First-principles data

According to MACE-MPA-0 (machine-learned potential), CoAu3 (I4/mmm) (remark: not the ground state) has an E_form of 0.22 eV per atom.
At the MS1 level, SnZrSe2Te2 (Cm) (-2.4% biaxial strain in the (100) plane) shows a near-Fermi-level density of states (DOS, window half-width ≈ 0.2 eV) of 0.242 states/eV per atom.
At the MS2 level, SnGe2STe2 (P-3m1) shows an E_form of -0.14 eV per atom.
At the r²SCAN+D3(BJ) level, GeGaBiSe (P3m1) shows an average electron effective mass of 0.51 m_0.
According to GGA-PBEsol, Pb2Zn5S7 (R3m) (remark: without LO-TO splitting) has a maximum zone-center phonon frequency (no LO-TO splitting) of 338 cm⁻¹.
According to MACE-MPA-0 (machine-learned potential), MgMnPt2N (P4/mmm) (remark: not the ground state) has an E_form of -0.23 eV per atom.
At the GGA-PBEsol level, Ti4GaS8 (F-43m) shows a Poisson's ratio (Voigt–Reuss–Hill average) of 0.306, an aggregate compressional wave velocity V_P of 5.581 km/s, a polycrystalline shear wave velocity of 2.952 km/s and a Debye temperature from elastic wave velocities of 372.6 K.
According to PET-OMat-S (machine-learned potential), MgSc3Ru6Ni2 (R3m) has an E_form of -0.29 eV per atom.
According to r²SCAN, Mg2LaTaO6 (R-3) (at 7.5 GPa) has a strong-absorption onset (α = 10 μm⁻¹) of 5.072 eV, a spectral reflectance at 589 nm of 12.04 %, a refractive index n (λ = 589 nm) of 2.063, a k at 589 nm of 0.000, a refractive index n (λ = 193 nm) of 2.213 and a k at 193 nm of 0.973.
At the HSE06+D3 level, monoclinic benzene (C6H6) (at 2 GPa) shows a calculated minimum direct energy gap of 5.251 eV.
According to r²SCAN, Ru4IrPdGe2 (P-4m2) has a near-Fermi-level density of states (DOS, window half-width ≈ 0.2 eV) of 0.529 states/eV per atom.
According to BEEF-vdW, rubidium hydrogen selenide (RbHSe) (P21/m) has a calculated minimum direct energy gap of 2.629 eV.
At the r²SCAN level, CrPt4AuP (P4/mmm) shows a min. optical phonon freq. at Γ (imag. as negative) of 55.15 cm⁻¹.
According to OFR2, TiOsFeAl (F-43m) (+1.2% biaxial strain in the (001) plane) has a near-Fermi-level density of states (DOS, window half-width ≈ 0.2 eV) of 0.781 states/eV per atom, an average electron speed at the Fermi level of 2.580 10⁵ m/s, a degree of spin polarisation around E_F of -67.70 %, a largest local magnetic moment (spin contribution) of 0.988 Bohr magnetons, a strain-induced change in total energy of 3.685 meV atom⁻¹ and a ⟨σ_∥⟩ (tension positive) of 3.990 GPa.
At the r²SCAN level, InAl6P2As5 (Imm2) (remark: doubtful) shows an average electron effective mass of 0.37 m_0.
According to MS-PBEl, VSn2PtSe8 (P3m1) (+0.8% uniaxial strain along [0001]) has a near-Fermi-level density of states (DOS, window half-width ≈ 0.4 eV) of 0.323 states/eV per atom, a degree of spin polarisation around E_F of 60.86 % and a largest local magnetic moment (spin contribution) of 1.777 Bohr magnetons.
At the PET-OMat-S (machine-learned potential) level, yttrium oxytelluride (Y2O2Te) (I4/mmm) (+2% biaxial strain in the (110) plane, other dimensions held) shows a strain-induced change in total energy of 9.013 meV atom⁻¹ and a ⟨σ_∥⟩ (tension positive) of 3.377 GPa.
According to HSE12, ZrBi (P213) has a mean atomic volume of 24.0 Å³/atom. In the lab, ZrBi (Cmcm) shows a volume of 24.80 Å³/atom (293 K, diffraction).
According to GGA-PBEsol, Ti6Y2N (P-3m1) has a mean atomic volume of 18.2 Å³/atom.
At the CAM-B3LYP level, ruthenium(VIII) oxide (RuO4) (C2/c) (+2% biaxial strain in the (001) plane) shows a calculated E_g of 6.93 eV.
At the MS-PBEl level, Ag2ZnSnS3Te (Cm) (Cm order with 50% unlike pairs) (remark: doubtful: it includes the strain energy of another functional's geometry) shows an E − E(Cm order, 100% unlike pairs) of 35.01 meV atom⁻¹.
According to r²SCAN+D3(BJ), TiPtTe4 (P2/m) (at 1.5 GPa) has a maximum first-shell Pt–neighbour separation r_max of 2.740 Å and a dilatation ΔV/V of -3.757 %.
At the r²SCAN+rVV10 level, La2CoAlO6 (R-3) shows a mean atomic volume of 10.8 Å³/atom.
According to r²SCAN, orthorhombic cesium lead tribromide (-1% biaxial strain in the (010) plane) has a directionally averaged hole effective mass (harmonic mean) of 1.506 m_0, a strain-induced change in total energy of 0.672 meV atom⁻¹ and a ⟨σ_∥⟩ (tension positive) of -0.239 GPa. In the lab, unstrained CsPbBr3 (Pnma) shows a hole mass of 0.26 m_e (angle-resolved photoelectron spectroscopy).
According to GGA-PBEsol, Sc2Y2GaSb5 (R-3m) has a mean atomic volume of 26.1 Å³/atom.
According to r²SCAN, GdAgOSe (P4/nmm) has a B_0 of 81 GPa.
At the r²SCAN level, Sn2PbCdTe4 (Cmmm) shows an E_form of -0.36 eV per atom.
According to GGA-PBEsol, La2FeIr4Pb3 (P-4m2) has a ρ of 13.32 g cm⁻³, an avg. NN distance r_NN of 2.780 Å, a unit-cell parameter a of 4.333 Å, a c of 11.44 Å and an average distance from the Pb site to its first coordination shell of 2.658 Å.
At the mBJ level, HfV2WO10 (P4) (remark: doubtful) shows a directionally averaged hole effective mass (harmonic mean) of 8.206 m_0.
At the r²SCAN level, SrAlGeH (P3m1) shows a calculated E_g of 1.01 eV.
At the GAM level, Cu2AlGaO4 (R-3m) shows a min. optical phonon freq. at Γ (imag. as negative) of 79.23 cm⁻¹, a relative permittivity ε_r (electronic contribution, averaged over directions) of 5.009, a long-wavelength index of refraction (isotropic average) of 2.238 and a refractive index difference n_e − n_o of -0.145.
According to r²SCAN+SOC, RhNiCu3Al5 (P4mm) (-1% biaxial strain in the (100) plane) has a near-Fermi-level density of states (DOS, window half-width ≈ 0.2 eV) of 0.284 states/eV per atom.